DFT results

BEEF-vdW gives Ca2AuZn3 (space group Cm) (remark: doubtful: it includes the strain energy of another functional's geometry) a ΔHf of -0.43 eV/atom.
DFT (PBEsol) gives Ta3N5 (space group Cmcm) a ΔHf of -1.15 eV/atom. Measurements on it find a formation enthalpy of -849.8 kJ/mol (powder, high-temperature oxide melt drop solution calorimetry).
BEEF-vdW gives Mo2IrZn (space group P4/mmm, no. 123) a ΔHf of 0.04 eV/atom.
mBEEF predicts that SrCaSn3O8 (space group Cm, no. 8) has a ΔHf of -2.36 eV/atom.
r2SCAN meta-GGA gives Ti3NbRu4 (space group P4/mmm) a ΔHf of -0.70 eV/atom.
r2SCAN meta-GGA predicts that BaAl2Se4 (space group Ama2) has a ΔHf of -1.44 eV/atom.
r²SCAN-L predicts that Ge2PtSe2S4 (space group Cm, no. 8) (remark: doubtful: it includes the strain energy of another functional's geometry) has a ΔHf of -0.33 eV/atom.
r2SCAN meta-GGA gives RaP2O6 (space group P-31m, no. 162) a ΔHf of -2.43 eV/atom.